Computed values

## rocksalt GaN, (110)-plane biaxial strain: +1.5%
HISS results
V/N: 9.3 Å³ per atom
experiment: unstrained GaN (P63mc): volume = 11.52 Å³/atom (diffraction)

## Ti4Pd [I4/mmm]
revTPSS results
calculated band-gap energy: 0.00 eV

## Cs2NaTaTe3Se [Cm]
DFT (PBEsol) results
low-frequency dielectric constant: 8.3

## Al2Se5 [#12], under uniaxial strain of -3% in the [010] direction
r2SCAN+rVV10 results
calculated band-gap energy: 1.72 eV

## NaRb5O2Te [#123]
LAK results
directional harmonic mean hole mass ⟨1/mh*⟩⁻¹: 2.697 mₑ

## Sc2ZnO4 spinel
BLYP results
me*: 0.42 mₑ

## Na2KCsTe2 [#99], (110)-plane biaxial strain: +1.2%
mBEEF results
calculated band-gap energy: 2.64 eV

## AuFe4Ti [#216]
DFT (PBEsol) results
remark: doubtful
elastic-constant Debye temperature TD: 448.8 K

## CdAgCa2 [#225]
hybrid DFT (HSE06) results
E_form: -0.27 eV/atom

## fluorite-type Al2Pt, under uniaxial strain of -3.6% in the [001] direction
DFT (LDA) results
frequency of the lowest Γ-point optical mode (negative values denote imaginary frequencies): 244.7 cm-1

## AlGaIn4P2As4 [#1]
DFT (PBEsol) results
V/N: 25.2 Å³ per atom

## Sc2InAlN4 [P3m1]
DFT (r2SCAN) results
unit-cell parameter a: 3.452 Å
unit cell dimension c: 10.62 Å
mass density: 4.358 g cm⁻³
mean NN distance: 2.027 Å
shortest In–X distance (X in the first shell): 2.121 Å
maximum first-shell bond length around indium: 2.203 Å

## CdRu2V [#225], P = 10 GPa
PET-MAD-S 1.6 (machine-learned potential) results
V/N: 14.1 Å³ per atom

## AgPd [#227]
DFT (PBEsol) results
E_form: -0.06 eV/atom

## Lu4Ba3O9 [#155]
DFT (r2SCAN) results
remark: without LO-TO splitting
top zone-centre optical mode: 690 cm-1

## HgMn3Te4 [#1], under uniaxial strain of +1.5% in the [010] direction
HSE12s results
largest local magnetic moment (spin contribution): 4.723 μ_B
E_strained − E_unstrained: 1.169 meV atom⁻¹
applied uniaxial stress (σ > 0 for tension): 0.740 GPa